Simulation summary

* 4H-PbI2 (P63mc), Bi substituting for Pb, 25% Bi: LDA theoretical widest DOS gap near the Fermi level E_F 1.196 eV, theoretical electronic gap between occupied and empty levels 0.000 eV; vs measured: PbI2 (P63mc): band gap = 2.39 eV (film, differential reflectance)
* Co1 Ni2 (P-3m1), (0001) face, 12.0 Å film: r2SCAN (remark: doubtful: it includes the strain energy of another functional's geometry) γ_surf 1.96 J m-2
* Cu1 Mg2 Ni1 (Fm-3m), (110) face, 4.3 Å film: LDA theoretical energy gap 0.00 eV
* Nb1 Ta1 W6 (Cmmm), neutral C interstitial defect, 32-atom cell: r2SCAN+D3(BJ)-ATM D(E) averaged from about 0.4 eV below to about 0.4 eV above E_F 0.392 states/eV per atom